Calculated properties

LiAgB2S4 [I-4]; HSE06; cell volume per atom 15 Å³ per atom
MgZnSn2As4 [Pc]; PBEsol; cell volume per atom 26 Å³ per atom
GaAl₃N₄ [R3m], under an applied pressure of 8 GPa; vdW-DF3-opt1; cell volume per atom 10 Å³ per atom
PdPt₃Te₄ [C2/m]; SOGGA; cell volume per atom 21 Å³ per atom
Sn₃S₄Se₂ [Cm]; vdW-DF3-opt2; cell volume per atom 24 Å³ per atom
Be₂ZnCdTe₄ [Pm]; optPBE-vdW; cell volume per atom 28 Å³ per atom
Ti₃Ir₂Ga₃ [P6̄2m]; BLYP; cell volume per atom 17 Å³ per atom
ZnCd₂Se₃ [P3m1], uniaxial strain ∥ [0001]: -2%; PBEsol; cell volume per atom 26 Å³ per atom
PtSSe [C2/m], (100)-plane biaxial strain: -1.2%; rVV10; cell volume per atom 22 Å³ per atom
NbS₂ [R3̄m]; GFN1-xTB (tight binding); cell volume per atom 16 Å³ per atom
AuS₂ [Pa3̄]; r2SCAN; cell volume per atom 20 Å³ per atom
antifluorite Mg₂Si, (111)-plane biaxial strain: -1%; PBEsol; cell volume per atom 21 Å³ per atom [experiment: unstrained Mg2Si (Fm-3m): volume = 21.22 Å³/atom (diffraction)]